Computed values

compound  space group  experiment  functional  volume [Å³ per atom]
AuScS₂  R3̄m, no. 166  -  r2SCAN  22.8
KCrS₂  R3̄m, no. 166  volume 19.99 Å³/atom (diffraction)  r2SCAN  20.4
InCr(BO₃)₂  R3̄, no. 148  -  r2SCAN+U  9.6
Tb(OH)2Cl  P21/m  volume 11.88 Å³/atom (140 K, diffraction)  r2SCAN+rVV10  11.5
zincospiroffite (Zn₂Te₃O₈)  -  volume 14.82 Å³/atom (diffraction)  r2SCAN  14.8
Eu2FeH6  Fm-3m  -  r2SCAN  10.7
KTb₂CuS₄  Cmcm, no. 63  volume 22.82 Å³/atom (diffraction)  r2SCAN  22.9
SnVO₄  I4₁md, no. 109  -  r2SCAN+U  11.0
scheelite-type NdAsO₄  -  -  r2SCAN  12.7
Cu₂HgSiTe₂Se₂  Fmm2, no. 42  -  r2SCAN+rVV10  24.9
WMoS4  P-3m1  -  r2SCAN+rVV10  18.1
ordered HgSe₀.₂S₀.₈  P3m1, no. 156  -  r2SCAN+rVV10  26.3
K₇Nb(SO₄)₆  R3̄, no. 148  volume 16.04 Å³/atom (diffraction)  r2SCAN  16.3
SrHI  P4/nmm  volume 26.91 Å³/atom (diffraction)  r2SCAN+rVV10  25.9
TlCdBr₃  Pnma, no. 62  volume 29.86 Å³/atom (diffraction)  r2SCAN+rVV10  29.4
Ba₂NCl  R3̄m, no. 166  -  r2SCAN+rVV10  27.3
RbBiS₂  R3̄m, no. 166  -  r2SCAN+rVV10  28.3
BaZrSi₃O₉  P6̄c2, no. 188  -  r2SCAN  14.3
Ga2SeS2  I41md  -  r2SCAN+rVV10  24.3
LaCu₂F₆  C2/m, no. 12  -  r2SCAN  14.8
Na₅Sm₄Si₄O₁₆F  I4̄, no. 82  -  r2SCAN  12.6
KPrS₂  R3̄m, no. 166  volume 27.77 Å³/atom (302 K, diffraction)  r2SCAN+rVV10  27.9
V₂Fe₃Ge₂  R3m, no. 160  -  r2SCAN  12.3
KCu2H3S2O10  C2/m  -  r2SCAN  10.6
kesterite Ag₂ZnGeS₄  I4̄, no. 82  -  r2SCAN  21.5
Pr₄C₂Cl₅  Immm, no. 71  -  r2SCAN  24.4
(H₃O)CdCl₃  Pnma, no. 62  -  r2SCAN+rVV10  16.5
K2Co(H2P2O7)2·2H2O  P-1  volume 11.66 Å³/atom (292 K, diffraction)  r2SCAN+U  11.5
Cs₂NaVCl₆  Fm3̄m, no. 225  volume 27.72 Å³/atom (296 K, diffraction)  r2SCAN+U+rVV10  27.0
CuTiO₃  P1̄, no. 2  -  r2SCAN  10.5
Sn₆SiO₈  F4̄3m, no. 216  Sn6SiO8 (P63mc): volume 18.77 Å³/atom (diffraction)  r2SCAN  18.5
CrAsSe4  C2/m  -  r2SCAN+rVV10  21.9